{"compound": "trigonal Al2CuPt3", "space_group": "#156", "system": "(0001) in-plane biaxial strain of +1.2%", "method": "r2SCAN+D3(BJ)-ATM", "volume [Å³/atom]": 14.7}
{"compound": "cubic SnAuSb", "space_group": "#216", "method": "PET-OMat-S (machine-learned potential)", "volume [Å³/atom]": 26.8}
{"compound": "cubic GaAuZr", "space_group": "#216", "method": "MS2", "volume [Å³/atom]": 20.2}
{"compound": "Ag2ZnPbO4", "space_group": "I-4", "method": "DFT (r2SCAN)", "volume [Å³/atom]": 15.4}
{"compound": "zircon-type LuVO4", "space_group": "I41/amd", "system": "+2.4% uniaxial strain along [001]", "expt.": "unstrained LuVO4 (I41/amd): volume = 12.80 Å³/atom (298 K, diffraction)", "method": "r2SCAN+D3(BJ)-ATM+SOC", "volume [Å³/atom]": 12.8}
{"compound": "AgCu", "space_group": "P4/mmm", "method": "DFT (r2SCAN)", "volume [Å³/atom]": 14.4}
{"compound": "hexagonal diamond Si", "space_group": "P63/mmc", "system": "+3% biaxial strain in the (10-10) plane", "expt.": "unstrained Si (Fd-3m): volume = 20.02 Å³/atom (diffraction)", "method": "DFT (LDA)", "volume [Å³/atom]": 20.8}
{"compound": "monoclinic Y6SbAs3Se2", "space_group": "#5", "method": "HSE12s", "volume [Å³/atom]": 25.1}
{"compound": "MgHf2C", "space_group": "R3m", "method": "DFT (r2SCAN)", "volume [Å³/atom]": 18.2}
{"compound": "hexagonal MgHfB4", "space_group": "#191", "system": "2/2 superlattice", "method": "DFT-PBEsol", "volume [Å³/atom]": 9.7}
{"compound": "In2H2O2SeS", "space_group": "Pm", "method": "DFT-PBEsol", "volume [Å³/atom]": 16.2}
{"compound": "tetragonal FeHf4", "space_group": "#87", "system": "external pressure of 6 GPa", "method": "SevenNet-0 (machine-learned potential)", "volume [Å³/atom]": 19.0}